DFT results

PBE+D3(BJ) run on W3S4Se2 (Cm), freestanding sheet, thickness of 2 layers finished: mean distance to the nearest neighbour = 2.436 Å, height between the outermost atoms = 9.548 Å, mean spacing of the layers = 6.227 Å
HSE06@PBE run on fluorite-type strontium chloride, substitutional Ba on the Sr site (Ba_{Sr}), 1 out of 8 finished: computed widest gap near the Fermi level = 6.523 eV, computed gap between filled and empty levels = 6.523 eV; vs measured: undoped SrCl2 (Fm-3m): band gap 7.5 eV
revPBE+D3 run on Cd2Zn3S4Te (11-20) (R3m), 6.1 Å slab finished: electron affinity = 3.28 eV
DFT-PBE run on pyrite-type rhodium diselenide (001) (Pa-3), 9.1 Å slab finished: surface energy = 0.40 J/m2
DFT-r2SCAN run on Zr4WC5 (R-3m), neutral Zr vacancy (V_{Zr}) (site 2 of 2), 30-atom supercell finished: density of states within about 0.4 eV of the Fermi level = 0.375 states/eV per atom
DFT-PBEsol run on MgCdZnO3 (100) (Imm2), 10.0 Å slab finished: ionization energy = 5.56 eV
DFT-PBE run on HfZr2CN2 (110) (I4mm), 9.2 Å slab finished: mean distance to the nearest neighbour = 2.205 Å, distance between the film's outermost nuclei = 7.109 Å, shortest distance between two atoms = 2.098 Å
DFT-PBEsol run on CsCl-type LiPd (Pm-3m), Ni substituting for Pd, 1 in 16 finished: density of states within about 0.4 eV of the Fermi level = 0.395 states/eV per atom
DFT-PBEsol run on Zn5S4Se (R3m) finished: lattice constant a = 3.827 Å, lattice constant c = 47.01 Å, density = 4.463 g/cm³, mean distance to the nearest neighbour = 2.331 Å, shortest distance between two atoms = 2.312 Å
PET-OMat-S (machine-learned potential) run on fcc titanium (001), 10.3 Å slab finished: surface energy = 1.39 J/m2; vs measured: Ti (phase not stated): mean surface energy 1.7 J/m² (high temperature, printed temperature unit doubtful)
DFT-r2SCAN run on BiSbTe2 (P3m1), neutral antisite Te on the Sb sublattice (Te_{Sb}) (site 3 of 3), 36-atom supercell finished: computed gap between filled and empty levels = 0.000 eV
PET-OMAD-S (machine-learned potential) run on polar orthorhombic hafnium oxide (Pca2_1) finished: volume = 10.9 Å³/atom; vs measured: HfO2 (P21/c): volume 11.53 Å³/atom (diffraction)